Computed values

SevenNet-l3i5 (machine-learned potential) predicts that Ta3Mo3C2N [P3] has a C44 of 97.48 GPa, a Poisson's ratio νH in the Hill approximation of 0.351, a longitudinal acoustic velocity (polycrystalline average) of 5.427 km s⁻¹, a polycrystalline shear wave velocity of 2.600 km s⁻¹ and a θD^el of 368.5 K.

MACE-MPA-0 (machine-learned potential) gives GeO2 [I41/amd] a total energy with respect to the rutile-type structure of 51.33 meV per atom.

GFN1-xTB (tight binding) predicts that GeSi3 [R3m] (+3% (0001) biaxial strain) has a minimum optical phonon frequency ω_min at the Γ point (imaginary modes negative) of 80.10 1/cm.

MACE-MPA-0 (machine-learned potential) predicts that YAgO2 [P-6m2] (started as P-6m2) has a K0 of 107 GPa.

PBE gives BaCaMg2Zn2 [Amm2] (+1% biaxial strain in the (100) plane) a longest Mg bond length in the first coordination shell of 3.653 angstrom and a lattice strain perpendicular to the (100) planes of -0.721 %.

In experiments on In3PAs2 (alloy, F-43m), the band gap is 0.7 eV (0 K, transmission edge and photoluminescence). HSE06 predicts that In3PAs2 [C222_1] has a calculated band gap of 0.71 eV.

r²SCAN predicts that Ge5Si9 [C2] (+1.6% (001) biaxial strain) has an atomic volume of 21.5 Å³ per atom.

PBE predicts that Pb2ZnSTe2 [P3m1] (remark: doubtful) has a relative permittivity εr (electronic contribution, averaged over directions) of 8.849 and a long-wavelength refractive index n∞ averaged over polarisation directions of 2.975.

LDA gives the platinum chromium oxide PtCrO2 [R-3m] (remark: not the ground state) an average Fermi velocity of 4.362 10⁵ m/s and a largest atomic spin magnetic moment of 2.691 μ_B.

LDA gives SrFCl [P4/nmm] an E_f of -3.54 eV/atom.

r²SCAN predicts that the lithium chromium sulfide LiCrS2 [C2/m] (-1.6% (001) biaxial strain) has a net magnetic moment μ of 0.00 Bohr magnetons per atom.

PET-MAD-S 1.6 (machine-learned potential) predicts that Ba3SnNb2O9 [P-3m1] (+0.75% shear strain between [11-20] and [1-100]) has a strain energy per atom of 0.163 meV per atom and a shear stress τ of 0.456 GPa.

r²SCAN predicts that Mg2Cd2SSeTe2 [Pmm2] (-0.5% (001) biaxial strain) has a longest Mg bond length in the first coordination shell of 2.772 angstrom and a lattice strain perpendicular to the (001) planes of 0.724 %.

PBE gives Zn2SSe [P3m1] (+3% (0001) biaxial strain) a lattice parameter a of 4.067 angstrom, a unit-cell edge length c of 6.377 angstrom, a density ρ of 4.396 g/cc, an average nearest-neighbor distance of 2.418 angstrom, a minimum first-shell distance around S of 2.367 angstrom and a longest S bond length in the first coordination shell of 2.445 angstrom.

PBEsol predicts that SnCdHgSe3 [P3m1] (remark: doubtful: the gap is so narrow that the bands may be inverted) has a directional harmonic mean hole mass ⟨1/mh*⟩⁻¹ of 0.530 m0.

When MnCo2Si (Fm-3m) is measured, the ordered moment is 3.6 μB (L21, for Mn). PBE gives Heusler MnCo2Si [Fm-3m] a D(E) averaged from about 0.2 eV below to about 0.2 eV above EF of 0.303 states/eV per atom, an average Fermi velocity of 5.141 10⁵ m/s, a spin polarization near the Fermi level of 99.45 % and a largest atomic spin magnetic moment of 2.858 μ_B.